Simulation summary

AlCu2Mg8Zn in No. 89, +1% strain along [001], no Poisson relaxation; SevenNet-l3i5 (machine-learned potential) (remark: without LO-TO splitting); highest optical phonon frequency at Γ: 275 cm-1
PbZn2Te3 in Imm2, on the lattice of HgZn2Te3; PET-OMAD-S+D3(BJ) (machine-learned potential) (remark: without LO-TO splitting); highest optical phonon frequency at Γ: 236 cm-1
magnesium tungstate (MgWO4) in No. 15; r2SCAN+rVV10 (remark: without LO-TO splitting); highest optical phonon frequency at Γ: 949 cm-1 [measured: MgWO4 (wolframite, P2/c): highest zone-centre phonon 916.8 cm⁻¹ (single crystal, Raman scattering)]
Mg3Ni2Rh in No. 123; DFT (PBEsol) (remark: without LO-TO splitting); highest optical phonon frequency at Γ: 330 cm-1
HfTiSe2Te2 in P-3m1, +0.5% uniaxial strain along [11-20]; rVV10 (remark: without LO-TO splitting); highest optical phonon frequency at Γ: 251 cm-1
Mg3MoP4 in Pmn21, +1% uniaxial strain along [100]; HSE06 hybrid DFT (remark: without LO-TO splitting); highest optical phonon frequency at Γ: 435 cm-1
Sb2Se2Te in No. 166; HSE06+D3 (remark: without LO-TO splitting); highest optical phonon frequency at Γ: 206 cm-1
AlBN2 in No. 31, under 16 GPa pressure; r2SCAN meta-GGA (remark: without LO-TO splitting); highest optical phonon frequency at Γ: 1050 cm-1
Ge3MoSiTi in No. 5, -0.75% (010) biaxial strain; PET-MAD-S 1.6 (machine-learned potential) (remark: without LO-TO splitting); highest optical phonon frequency at Γ: 349 cm-1
Ag2Cs2S3SeZr in No. 1; DFT (PBEsol) (remark: without LO-TO splitting); highest optical phonon frequency at Γ: 368 cm-1
Cs2I6LuNa in No. 225; DFT (PBEsol) (remark: without LO-TO splitting); highest optical phonon frequency at Γ: 152 cm-1
tantalum digermanide (TaGe2) in No. 180; HSE06 hybrid DFT (remark: without LO-TO splitting); highest optical phonon frequency at Γ: 256 cm-1
ilmenite-type MgGeO3 in R-3, -1.5% biaxial strain in the (10-10) plane; HSE06 hybrid DFT (remark: without LO-TO splitting); highest optical phonon frequency at Γ: 745 cm-1 [measured: unstrained MgGeO3 (R-3): highest zone-centre phonon 719 cm⁻¹ (powder, 293 K, Raman spectroscopy)]
TaW3 in No. 63; MACE-MPA-0 (machine-learned potential) (remark: without LO-TO splitting); highest optical phonon frequency at Γ: 197 cm-1
FeInRh2 in No. 123; N12 (remark: without LO-TO splitting); highest optical phonon frequency at Γ: 209 cm-1
Ga5N4P in Imm2; DFT (PBEsol) (remark: without LO-TO splitting); highest optical phonon frequency at Γ: 648 cm-1
AgCu4Pt4Ti in No. 47, -4.5% (100) biaxial strain; DFT (PBEsol) (remark: without LO-TO splitting); highest optical phonon frequency at Γ: 285 cm-1
BaPt3Si2 in No. 191; DFT (PBEsol) (remark: without LO-TO splitting); highest optical phonon frequency at Γ: 355 cm-1
F6MoPb in No. 148; HSE06 hybrid DFT (remark: without LO-TO splitting); highest optical phonon frequency at Γ: 629 cm-1
TiTaMnNi in F-43m, on the lattice of TiTaMnIr; DFT (PBEsol) (remark: without LO-TO splitting); highest optical phonon frequency at Γ: 229 cm-1
S4Sc3 in No. 139; DFT (PBEsol) (remark: without LO-TO splitting); highest optical phonon frequency at Γ: 327 cm-1
Nb5Pb in Cmmm; r2SCAN meta-GGA (remark: without LO-TO splitting); highest optical phonon frequency at Γ: 233 cm-1
GaNiZn in No. 74; PET-OMat-S (machine-learned potential) (remark: without LO-TO splitting); highest optical phonon frequency at Γ: 297 cm-1
chalcopyrite silver indium telluride, -1.6% (100) biaxial strain; HSE06 hybrid DFT (remark: without LO-TO splitting); highest optical phonon frequency at Γ: 170 cm-1 [measured: unstrained AgInTe2 (I-42d): highest zone-centre phonon 168 cm⁻¹ (far-infrared reflectivity)]
ClPSr2 in No. 166; PET-OMat-S (machine-learned potential) (remark: without LO-TO splitting); highest optical phonon frequency at Γ: 236 cm-1
Li5HF4 in R-3m, +3% biaxial strain in the (0001) plane; DFT (PBEsol) (remark: without LO-TO splitting); highest optical phonon frequency at Γ: 1041 cm-1
Ti3TaSi2 in Cmmm; DFT (PBEsol) (remark: without LO-TO splitting); highest optical phonon frequency at Γ: 365 cm-1
CK in No. 189; r2SCAN meta-GGA (remark: without LO-TO splitting); highest optical phonon frequency at Γ: 1893 cm-1 [measured: CK (I41/acd): highest zone-centre phonon 1821 cm⁻¹ (powder, Raman)]
Ag3PSe4 in No. 31; PET-MAD-S 1.6 (machine-learned potential) (remark: without LO-TO splitting); highest optical phonon frequency at Γ: 404 cm-1
S2Se4Sn3 in No. 156, +1% strain along [0001], no Poisson relaxation; HSE06+D3(BJ) (remark: without LO-TO splitting); highest optical phonon frequency at Γ: 338 cm-1
Hg3Te4Zn in No. 38; PET-OMat-S (machine-learned potential) (remark: without LO-TO splitting); highest optical phonon frequency at Γ: 149 cm-1
8H-SiC in P63mc; r2SCAN meta-GGA (remark: doubtful: a label or description may not fit the structure that was computed; without LO-TO splitting); highest optical phonon frequency at Γ: 965 cm-1 [measured: SiC (3C (zinc blende), F-43m): highest zone-centre phonon 797.5 cm⁻¹ (292 K, FTIR reflectance)]